Simulation summary

crystal, symmetry, method, remark, result, measured
wurtzite indium(III) nitride, -, PBE, doubtful, second-order elastic constant C44 45.64 GPa; Poisson's ratio (Voigt–Reuss–Hill average) 0.314; Vickers hardness HV from an empirical formula 7.793 GPa; polycrystalline P-wave velocity 5.351 km s⁻¹; transverse sound velocity vt of the polycrystalline aggregate 2.784 km s⁻¹; Debye temperature from elastic wave velocities 367.6 K, "Vickers hardness = 11.2 GPa, Debye temperature = 660 K (calorimetric, fit over narrow temperature range, heat capacity Debye fit); InN (P63mc): C44 = 55 GPa (film, grazing-incidence inelastic x-ray scattering)"
rhombohedral IrLaO6Sr2, R-3, MACE-MPA-0 (machine-learned potential), -, second-order elastic constant C44 28.88 GPa; Poisson's ratio (Voigt–Reuss–Hill average) 0.371; polycrystalline P-wave velocity 4.901 km s⁻¹; transverse sound velocity vt of the polycrystalline aggregate 2.218 km s⁻¹; Debye temperature from elastic wave velocities 300.8 K, -
tetragonal S5SeZn6, P-4m2, PET-OMAD-S+D3(BJ) (machine-learned potential), -, second-order elastic constant C44 45.08 GPa; Poisson's ratio (Voigt–Reuss–Hill average) 0.321; polycrystalline P-wave velocity 5.165 km s⁻¹; transverse sound velocity vt of the polycrystalline aggregate 2.655 km s⁻¹; Debye temperature from elastic wave velocities 330.8 K, -
tetragonal AgC2Co6Ti, P4/mmm, MACE-MPA-0 (machine-learned potential), -, second-order elastic constant C44 68.40 GPa, -
tetragonal AsGa3P2, I-4m2, GFN1-xTB (tight binding), -, second-order elastic constant C44 44.42 GPa; Poisson's ratio (Voigt–Reuss–Hill average) 0.271; Vickers hardness HV from an empirical formula 5.332 GPa; polycrystalline P-wave velocity 5.189 km s⁻¹; transverse sound velocity vt of the polycrystalline aggregate 2.909 km s⁻¹; Debye temperature from elastic wave velocities 339.2 K, -
tetragonal As3BiFe4Li4, P4mm, MACE-MPA-0 (machine-learned potential), -, second-order elastic constant C44 22.99 GPa, -
LiCd3, Pm-3m, r2SCAN, -, second-order elastic constant C44 21.87 GPa; Poisson's ratio (Voigt–Reuss–Hill average) 0.353; polycrystalline P-wave velocity 3.027 km s⁻¹; transverse sound velocity vt of the polycrystalline aggregate 1.444 km s⁻¹; Debye temperature from elastic wave velocities 178.2 K, -
trigonal Hg6S2Se3Te, P3m1, Stillinger-Weber (force field), -, second-order elastic constant C44 17.36 GPa; Poisson's ratio (Voigt–Reuss–Hill average) 0.346; polycrystalline P-wave velocity 3.101 km s⁻¹; transverse sound velocity vt of the polycrystalline aggregate 1.504 km s⁻¹; Debye temperature from elastic wave velocities 165.9 K, -
Mg3Lu, Pm-3m, PBE+U, -, second-order elastic constant C44 39.39 GPa; Poisson's ratio (Voigt–Reuss–Hill average) 0.330, -
rock-salt InP, Fm-3m, PBEsol, -, second-order elastic constant C44 28.04 GPa, -
rocksalt aluminium phosphide, Fm-3m, PBEsol, -, second-order elastic constant C44 35.07 GPa, -
SrZnO2, P4/mmm, rigid-ion Morse (force field), -, second-order elastic constant C44 44.04 GPa; Poisson's ratio (Voigt–Reuss–Hill average) 0.256; polycrystalline P-wave velocity 5.443 km s⁻¹; transverse sound velocity vt of the polycrystalline aggregate 3.118 km s⁻¹; Debye temperature from elastic wave velocities 428.6 K, -
Au, Fm-3m, LDA, -, second-order elastic constant C44 39.60 GPa, "C44 = 42 GPa (fcc, 298 K)"
Hf2Ti2VN5, R-3m, PET-OMAD-S (machine-learned potential), -, second-order elastic constant C44 190.8 GPa; Poisson's ratio (Voigt–Reuss–Hill average) 0.261; polycrystalline P-wave velocity 6.958 km s⁻¹; transverse sound velocity vt of the polycrystalline aggregate 3.958 km s⁻¹; Debye temperature from elastic wave velocities 608.9 K, -
tetragonal CdHgSe2, P-4m2, PET-OMat-S (machine-learned potential), -, second-order elastic constant C44 20.93 GPa; Poisson's ratio (Voigt–Reuss–Hill average) 0.350; polycrystalline P-wave velocity 3.081 km s⁻¹; transverse sound velocity vt of the polycrystalline aggregate 1.480 km s⁻¹; Debye temperature from elastic wave velocities 158.7 K, -
tetragonal CHfNZr, P4/mmm, PET-OMat-S (machine-learned potential), -, second-order elastic constant C44 148.8 GPa; Poisson's ratio (Voigt–Reuss–Hill average) 0.216; polycrystalline P-wave velocity 6.793 km s⁻¹; transverse sound velocity vt of the polycrystalline aggregate 4.086 km s⁻¹; Debye temperature from elastic wave velocities 582.2 K, -